Computed values

compound, space group, case, functional, remark, result, experiment
BiCa2OPSr2, "I4mm, #107", -, r²SCAN, doubtful, hole mass (harmonic mean over directions) 0.349 m_e, -
C3Hf2NV2, "R-3m, #166", -, PET-MAD-S 1.6 (machine-learned potential), without LO-TO splitting, highest zone-center phonon 690 cm-1, -
MgHgS2, P3m1, -, LDA, -, formation energy -0.95 eV/atom, -
CrFeH, "Pmma, #51", -0.75% (100) biaxial strain, r²SCAN, -, volume 7.6 Å³/atom, -
C5MoSi4, "R3m, #160", -, MACE-MPA-0 (machine-learned potential), -, volume 10.9 Å³/atom, -
PuOI, P4/nmm, -, rVV10, -, lattice constant a 4.041 Å; lattice constant c 9.158 Å; density 8.593 g/cm³; mean distance to the nearest neighbour 2.700 Å, "a = 4.042, c = 9.169 Å (diffraction), density = 8.46 g/cm³ (tetragonal, 293 K)"
TaW6Ru, P4/mmm, -, HSE06, -, bulk modulus 314 GPa, -
L12 trinickel silicide, -, shear strain of +3.6% between the [110] and [001] directions, PBEsol+DMFT, -, largest lasting moment of a d shell in the paramagnet 0.075 μB; largest instantaneous moment of a d shell 1.002 μB; mass enhancement of the quasiparticles 1.484, -